DFT results

* ordered Sn₀.₂₅Si₀.₇₅O₂ (Cmmm, No. 65), neutral vacant O site (VO) (next to 3 Si), 24-atom cell: r²SCAN calculated largest Eg near the Fermi energy 2.801 eV, calculated energy gap between occupied and unoccupied states 2.801 eV
* ordered Mg₀.₇₅Cd₀.₂₅Te (P4̄3m, No. 215): GGA-PBE calculated largest Eg near the Fermi energy 1.769 eV, calculated energy gap between occupied and unoccupied states 1.769 eV [measured: Mg0.75Cd0.25Te (alloy, F-43m): band gap 2.8 eV (film)]
* orthorhombic strontium hafnate (Pnma, No. 62), Ta replacing Hf (TaHf), 12.5% Ta: r²SCAN (remark: doubtful: the moment doesn't fit the electron count, so bands are partly filled on this k-mesh) calculated largest Eg near the Fermi energy 4.245 eV, calculated energy gap between occupied and unoccupied states 0.000 eV [measured: SrHfO3 (Pnma): band gap 6.1 eV (film, spectroscopic ellipsometry)]
* rhombohedral graphite (carbon), neutral O interstitial (Oᵢ), 32-atom cell: SCC-DFTB+LJ (tight binding) calculated largest Eg near the Fermi energy 0.505 eV, calculated energy gap between occupied and unoccupied states 0.412 eV [measured: undoped C (diamond): band gap 5.5 eV (indirect, CVD diamond, EELS)]